Simulation summary

- O6Si2Ti in C222, #21, under biaxial strain of +0.75% in the (001) plane: r²SCAN hole mass (harmonic mean over directions) 2.148 m_e, energy relative to the unstrained cell 0.493 meV/atom, mean in-plane stress, positive in tension 0.843 GPa
- Ag2PbGeTe4 in Ama2, -0.8% biaxial strain in the (001) plane: optB88-vdW mean electron mass 0.67 m_e
- ordered W0.75Mo0.25SSe in P3m1, #156, under biaxial strain of -3% in the (0001) plane: PET-OMat-S+D3(BJ) (machine-learned potential) energy relative to the unstrained cell 27.29 meV/atom, mean in-plane stress, positive in tension -8.185 GPa
- Al3Co4Fe in P4/mmm, #123: MACE-MPA-0 (machine-learned potential) energy of formation -0.45 eV/atom
- 4H-silicon carbide, under biaxial strain of -1.5% in the (0001) plane: WC calculated band gap 2.03 eV; vs measured: unstrained SiC (4H, P63mc): band gap = 3.2 eV (scanning tunnelling spectroscopy)
- gallium nitride in P-6m2, #187, pressurized to 10 GPa: GGA-PBEsol volume 9.5 Å³/atom; vs measured: GaN (P63mc) at ambient pressure: volume = 11.52 Å³/atom (diffraction)
- SbFeO3 in P4mm: r²SCAN hole mass (harmonic mean over directions) 0.635 m_e, largest spin moment on one atom 3.942 μB
- antiperovskite La3AlN in Pm-3m: GGA-PBEsol density 5.987 g/cm³, mean distance to the nearest neighbour 2.721 Å, lattice constant a 5.026 Å, mean distance from the Al site to its 12 nearest neighbours 3.554 Å; vs measured: a = 5.09 Å (X-ray diffraction)
- CrMnTe2 in P-3m1, #164, fixed CrFeTe2 cell: AM05 density of states within about 0.2 eV of the Fermi level 1.180 states/eV per atom, mean Fermi velocity 2.369 10⁵ m/s, spin polarisation near the Fermi level -31.20 %, largest spin moment on one atom 2.824 μB
- Bi2ClO4Y in P4/mmm, #123: GGA-PBEsol volume 16.3 Å³/atom; vs measured: volume = 16.46 Å³/atom (diffraction)
- S5SeSn6 in P-3m1, #164: GGA-PBEsol volume 24.1 Å³/atom
- ordered Sc0.5Al1.5BN3 in P3m1, #156, pressurized to 8 GPa: GGA-PBE change in volume -3.685 %